Calculated properties

At the Stillinger-Weber (force field) level, HgSeTe3Zn3 [#160] (at 1 GPa) (remark: without LO-TO splitting) shows a highest-frequency Γ mode without LO–TO splitting of 307 cm⁻¹.
At the DFT-HSE06 level, ZnLuGaSe2STe [P1] (remark: without LO-TO splitting) shows a highest-frequency Γ mode without LO–TO splitting of 327 cm⁻¹.
At the rVV10 level, SrOBr [C2/m] (remark: without LO-TO splitting) shows a highest-frequency Γ mode without LO–TO splitting of 775 cm⁻¹.
At the DFT-r2SCAN level, Al2As2Ga3P3 [#44] (in the unit cell of In3Al2P3As2) (remark: without LO-TO splitting) shows a highest-frequency Γ mode without LO–TO splitting of 390 cm⁻¹.
At the DFT (LDA) level, CaOS3Sb2 [#8] (remark: without LO-TO splitting) shows a highest-frequency Γ mode without LO–TO splitting of 498 cm⁻¹.
According to EAM (force field), Cu2Ta3 [#139] (at 4 GPa) (remark: without LO-TO splitting) has a highest-frequency Γ mode without LO–TO splitting of 208 cm⁻¹.
According to DFT-r2SCAN, CGa2Re2Y [#123] (remark: without LO-TO splitting) has a highest-frequency Γ mode without LO–TO splitting of 570 cm⁻¹.
At the PET-OMat-S+D3(BJ) (machine-learned potential) level, MgVI4 [R-3m] (+3.6% uniaxial strain along [11-20], other dimensions held) (remark: without LO-TO splitting) shows a highest-frequency Γ mode without LO–TO splitting of 277 cm⁻¹.
At the HISS level, In2La2O2SSe3 [#26] (remark: without LO-TO splitting) shows a highest-frequency Γ mode without LO–TO splitting of 597 cm⁻¹.
At the DFT-r2SCAN level, CaNi4O8 [#166] (+1.5% (0001) biaxial strain, out-of-plane dimension fixed) (remark: without LO-TO splitting) shows a highest-frequency Γ mode without LO–TO splitting of 629 cm⁻¹.
At the MACE-MPA-0 (machine-learned potential) level, stannite CdCu2SnTe4 (-0.8% axial strain in the [001] direction) (remark: without LO-TO splitting) shows a highest-frequency Γ mode without LO–TO splitting of 173 cm⁻¹. As measured, unstrained CdCu2SnTe4 (I-42m) has a highest zone-centre phonon of 196 cm⁻¹ (powder, Raman).
According to DFT-r2SCAN, MgHg3S2Se2 [Fmm2] (remark: without LO-TO splitting) has a highest-frequency Γ mode without LO–TO splitting of 330 cm⁻¹.
According to DFT-PBEsol, FePtRe [#156] (remark: not the ground state; without LO-TO splitting) has a highest-frequency Γ mode without LO–TO splitting of 273 cm⁻¹.
According to DFT-PBEsol, AlAs4GaIn2 [#82] (remark: without LO-TO splitting) has a highest-frequency Γ mode without LO–TO splitting of 348 cm⁻¹.
At the DFT-PBEsol level, CdCu2SSe3Si [#8] (+0.8% axial strain in the [100] direction) (remark: without LO-TO splitting) shows a highest-frequency Γ mode without LO–TO splitting of 452 cm⁻¹.
At the DFT-PBEsol level, BaB2PbO6 [R-3] (remark: without LO-TO splitting) shows a highest-frequency Γ mode without LO–TO splitting of 1199 cm⁻¹.
According to DFT-PBEsol, Pt2AgCu5 [P4/mmm] (remark: without LO-TO splitting) has a highest-frequency Γ mode without LO–TO splitting of 234 cm⁻¹.
At the r2SCAN+rVV10 level, Se8Te3W [#166] (at 2 GPa) (remark: without LO-TO splitting) shows a highest-frequency Γ mode without LO–TO splitting of 222 cm⁻¹.
At the MACE-MPA-0+D3(BJ) (machine-learned potential) level, CaIn2TiO6 [R3] (remark: without LO-TO splitting) shows a highest-frequency Γ mode without LO–TO splitting of 625 cm⁻¹.
According to DFT-PBEsol, CCaCsFO3 [#187] (remark: without LO-TO splitting) has a highest-frequency Γ mode without LO–TO splitting of 1459 cm⁻¹.
According to DFT-PBEsol, H6PdRb2 [#225] (-0.8% axial strain in the [110] direction) (remark: without LO-TO splitting) has a highest-frequency Γ mode without LO–TO splitting of 1951 cm⁻¹.
According to DFT-PBEsol, Pb5Se4Te [#12] (remark: without LO-TO splitting) has a highest-frequency Γ mode without LO–TO splitting of 134 cm⁻¹.
At the MACE-MPA-0 (machine-learned potential) level, CSnZr2 [#166] (remark: without LO-TO splitting) shows a highest-frequency Γ mode without LO–TO splitting of 456 cm⁻¹.
According to PET-MAD-S 1.6 (machine-learned potential), B82-AlZr2 (remark: without LO-TO splitting) has a highest-frequency Γ mode without LO–TO splitting of 291 cm⁻¹.
According to DFT-PBEsol, AlHgPSe [#160] (remark: without LO-TO splitting) has a highest-frequency Γ mode without LO–TO splitting of 406 cm⁻¹.
According to DFT-r2SCAN, Al3As5BGa [#44] (remark: without LO-TO splitting) has a highest-frequency Γ mode without LO–TO splitting of 573 cm⁻¹.
At the optPBE-vdW level, Hg3MgSTe3 [#38] (remark: without LO-TO splitting) shows a highest-frequency Γ mode without LO–TO splitting of 257 cm⁻¹.
According to PET-OMat-S (machine-learned potential), Rh9Ta2Zr [#164] (+2% axial strain in the [11-20] direction) (remark: without LO-TO splitting) has a highest-frequency Γ mode without LO–TO splitting of 233 cm⁻¹.
At the DFT-PBEsol level, RbS4TlY2 [#187] (remark: without LO-TO splitting) shows a highest-frequency Γ mode without LO–TO splitting of 306 cm⁻¹.
According to HISS, L12 NbRh3 (remark: without LO-TO splitting) has a highest-frequency Γ mode without LO–TO splitting of 247 cm⁻¹.
According to SevenNet-0 (machine-learned potential), AuMgZn2 [#123] (remark: without LO-TO splitting) has a highest-frequency Γ mode without LO–TO splitting of 222 cm⁻¹.
According to MACE-MPA-0 (machine-learned potential), Gd3OSc [#221] (remark: not the ground state; without LO-TO splitting) has a highest-frequency Γ mode without LO–TO splitting of 315 cm⁻¹.